Calculated properties

crystal  space group  case  method  remark  result  lab value
NaCu4O4  No. 164  -  PBE  -  density 4.790 g/cm³; mean distance to the nearest neighbour 1.974 Å; lattice constant a 3.231 Å; mean distance from O to its 4 nearest neighbours 2.129 Å  -
CoPd(100) slab  No. 12  13.1 Å thick layer  PBE  -  net magnetic moment 1.13 μB per atom  -
ZnS (zinc(II) sulfide)  -  thin (110)-oriented layer, ≈10 Å thick, S → Se substitution at the outermost S sites  PBEsol  -  mean distance to the nearest neighbour 2.300 Å; height between the outermost atoms 8.212 Å; distance from a replaced site to the nearest atom of the rest of the film 2.345 Å  -
NbC (niobium(IV) carbide)  No. 216  (110) slab, 6.8 Å thick layer  PBEsol  -  density of states within about 0.2 eV of the Fermi level 0.331 states/eV per atom  -
HfZrV2S8  -  two-dimensional (2D) nanosheet  PW91  -  work function 6.01 eV  -
SnMgTiTe4  No. 160  two-dimensional (2D) nanosheet, 2L  rVV10  -  net magnetic moment 0.06 μB per atom  -
Si (silicon)  -  (111) slab, H-passivated thin film, t = 12.6 Å  HSE06  -  calculated band gap 1.60 eV  bulk Si (diamond cubic, Fd-3m): band gap 1.1 eV
CoAgAl  P3m1  (11-20) surface, 7.0 Å film  EAM (force field)  -  surface energy 1.28 J/m²  -
GaAl4Sb5  No. 160  -  LDA  -  hole mass (harmonic mean over directions) 0.102 m_e  -
L21 Ru2FeSi(110) slab  -  4.2 Å thick layer  r²SCAN  doubtful  work function 4.67 eV  -
Pd4Ni2Ge3  No. 38  Li on the Pd site (Li_Pd) (site 3 of 3), dopant: Li, 25%  SCAN  -  density of states within about 0.4 eV of the Fermi level 0.229 states/eV per atom  -
Si3Ge2Sn(11-20) slab  No. 156  H-passivated thin film, t = 6.0 Å  PBE  -  calculated band gap 1.48 eV  -
Ge3Si2  P1  As substituting for Ge (site 2 of 6), 1 in 18  PBE  doubtful: it includes the strain energy of another functional's geometry  substitution energy 0.47 eV  -
C49-titanium disilicide(001) slab  -  5.3 Å thick layer  LDA  doubtful: it includes the strain energy of another functional's geometry  surface energy 2.09 J/m²  -
Co2TaNb5S12  No. 150  -  PBE  -  density of states within about 0.4 eV of the Fermi level 0.482 states/eV per atom  -
Hf3Sb2S3(10-10) slab  No. 189  6.2 Å thick layer  r²SCAN  -  electron affinity 3.48 eV  -
Ti8C5  R-3m  B substituting for C (site 2 of 3), 1 in 10  PBEsol  -  density of states within about 0.4 eV of the Fermi level 0.531 states/eV per atom  -
PtNiSi2(100) slab  No. 31  10.5 Å thick layer  PBEsol  -  work function 4.95 eV  -
SnC3Si12  P3m1  -  PBE  -  density of states within about 0.4 eV of the Fermi level 0.138 states/eV per atom; energy of mixing from SnSi3 and CSi3 in the P3m1 structure 38.59 meV/atom  -
HgZn5Se6  No. 6  neutral vacant Zn site (Va_Zn) (site 1 of 5), 24-atom supercell  r²SCAN  -  calculated widest gap near the Fermi level 1.318 eV; calculated gap between filled and empty levels 0.000 eV  -
WMoS2Se2  No. 6  -  PBE+D3(BJ)  -  hole mass (harmonic mean over directions) 0.826 m_e  -
cotunnite-type barium chloride(010) slab  -  9.3 Å thick layer  PET-OMat-S+D3(BJ) (machine-learned potential)  -  surface energy 0.38 J/m²  -
InHF2  P4/mmm  O substituting for F, 6.25% O  PBE  doubtful  largest spin moment on one atom 0.717 μB  -
Ge4STe3  No. 8  Sb on the S site (Sb_S), 1 of 4 replaced  AM05  -  calculated widest gap near the Fermi level 0.262 eV; calculated gap between filled and empty levels 0.000 eV  -